Calculated properties

Within r2SCAN+D3(BJ), C3H6NSb (C2/c) is found to have a calculated E_gap of 3.83 eV.

Within r2SCAN, AlGa₃P₂As₂ (Cm) is found to have a calculated E_gap of 1.65 eV.

NaBaCdSb (P4₂/mmc) was studied in r2SCAN, where its calculated E_gap equals 0.00 eV.

BaLaMn₂S₅ (P4/mmm) (external pressure of 2 GPa) was studied in HSE06, where its calculated E_gap equals 0.00 eV.

Within HSE06, RbKAuP (P21/m) is found to have a calculated E_gap of 1.51 eV.

Na₂OsCl₆ (R3̄) (-1.5% equibiaxial strain in (0001)) was studied in HSE12s (remark: doubtful), where its calculated E_gap equals 1.77 eV.

Rb₃NiO₂ (P4₂/mnm) (spin polarization neglected) was studied in PBEsol+U, where its calculated E_gap equals 0.00 eV.

BeSe2 (Pnnm) (at 6 GPa) was studied in HSE06, where its calculated E_gap equals 0.80 eV.

Within PBEsol+DMFT, Co₃CuAg₄ (P4/mmm) is found to have a calculated E_gap of 0.00 eV.

paramontroseite vanadium(IV) oxide (Pnma) was studied in HSE06 (remark: doubtful), where its calculated E_gap equals 0.83 eV. In experiments on VO2 (monoclinic M1, P21/c), the band gap is 0.6 eV.

Ba₂CdO₃ (Pnma) was studied in HSE06, where its calculated E_gap equals 3.25 eV.

C₄H₁₂Br₄CuN₂ (C2/c) (external pressure of 3 GPa) was studied in r2SCAN+D3(BJ), where its calculated E_gap equals 0.82 eV.

Ba₂NbMoO₆ (Fm3̄m) (external pressure of 10 GPa) was studied in MS-PBEl (remark: not the ground state; doubtful: the cell isn't fully relaxed), where its calculated E_gap equals 0.00 eV.

CaAs (P6̄2m) (+0.5% strain applied along the [0001] axis) was studied in HSE06, where its calculated E_gap equals 0.36 eV.

Within EV93, Ti₃VRu₄ (P4/mmm) (same cell size and shape as Ti₃VFe₄) is found to have a calculated E_gap of 0.00 eV.

ZrS2O6 (P-3m1) (on the lattice of ZrSe2O6) was studied in r2SCAN+rVV10, where its calculated E_gap equals 3.47 eV.

parkerite-type Pd₃Bi₂Se₂ (+0.75% strain applied along the [001] axis) was studied in r2SCAN, where its calculated E_gap equals 0.00 eV. Experimentally, unstrained Pd3Bi2Se2 (C2/m) has a band gap of 0 eV (a metal, no gap).

SnPTe₃ (P2₁/m) was studied in TPSS, where its calculated E_gap equals 0.00 eV.

Within r2SCAN, FePt₃ (I4/mmm) (remark: not the ground state) is found to have a calculated E_gap of 0.00 eV.

Within LDA, FeB-type titanium monoboride (+4.5% strain applied along the [100] axis) is found to have a calculated E_gap of 0.00 eV. When unstrained TiB (Pnma) is measured, the band gap is 0 eV (a metal, no gap).

stibnite-type bismuth trisulfide was studied in HSEsol, where its calculated E_gap equals 1.93 eV. As measured, Bi2S3 (Pnma) has a band gap of 1.3 eV (orthorhombic).

LaMnGe (P4/nmm) (-2% uniaxial strain along [001]) was studied in LDA, where its calculated E_gap equals 0.00 eV.

SnSb₃ (R3̄m) (uniaxial strain ∥ [112̄0]: +2%, transverse dimensions constant) was studied in r2SCAN, where its calculated E_gap equals 0.00 eV.

Within PBEsol+SOC, AgI₃ (R3̄m) is found to have a calculated E_gap of 0.00 eV.